DFT results

We ran DFT-PBEsol on Al3V2As3 (R32) (no spin) and found that its volume per atom is 15.2 Å³/atom.

We ran PET-MAD-S 1.6 (machine-learned potential) on Pb4SnS5 (I4/mmm) and found that its volume per atom is 26.4 Å³/atom.

When zirconium titanate (I-4m2) is calculated with DFT (LDA), the volume per atom is 12.5 Å³/atom.

When β-NbNO (+1.5% (001) biaxial strain) is calculated with DFT-PBEsol, the volume per atom is 10.7 Å³/atom. Experiment gives unstrained NbNO (P21/c) a volume of 10.65 Å³/atom (diffraction).

When KBiHf2O6 (Amm2) (input geometry with Cm symmetry) is calculated with DFT-PBE, the volume per atom is 14.6 Å³/atom.

We ran PET-OMAD-S+D3(BJ) (machine-learned potential) on AgAlO2 (R-3m) and found that its volume per atom is 10.1 Å³/atom. In the lab, AgAlO2 (P63/mmc) shows a volume of 11.09 Å³/atom (diffraction).

When BaPbHf2O6 (P4/mmm) (-0.8% biaxial strain in the (001) plane) is calculated with SevenNet-0 (machine-learned potential), the volume per atom is 14.4 Å³/atom.

When CsCl-type CaHg (Pm-3m) is calculated with DFT-PBE, the volume per atom is 27.4 Å³/atom.

When Cu3Al3N2F6 (P-4m2) is calculated with PET-MAD-S 1.6 (machine-learned potential), the volume per atom is 10.3 Å³/atom.

We ran PET-OMat-S (machine-learned potential) on Cd2SSe (R3m) and found that its volume per atom is 28.0 Å³/atom.

We ran DFT-PBEsol on CoNiSb6 (C2/m) (-1% biaxial strain in the (001) plane) and found that its volume per atom is 23.4 Å³/atom.

We ran DFT-PBE on TiMoS5 (Pmn21) (under 4 GPa pressure) and found that its volume per atom is 20.6 Å³/atom.

When cubic perovskite SrNbO3 (Pm-3m) is calculated with DFT-PBEsol, the volume per atom is 13.0 Å³/atom. As measured, SrNbO3 (Pnma) has a volume of 13.07 Å³/atom (diffraction).

We ran DFT-PBEsol on Fe2NiB (I-4) (+1.5% (001) biaxial strain) and found that its volume per atom is 9.3 Å³/atom.

We ran DFT-PBEsol on LuNi2Si2 (I4/mmm) and found that its volume per atom is 14.1 Å³/atom.

We ran DFT-PBE on Ti6PtPd (P4/mmm) and found that its volume per atom is 16.3 Å³/atom.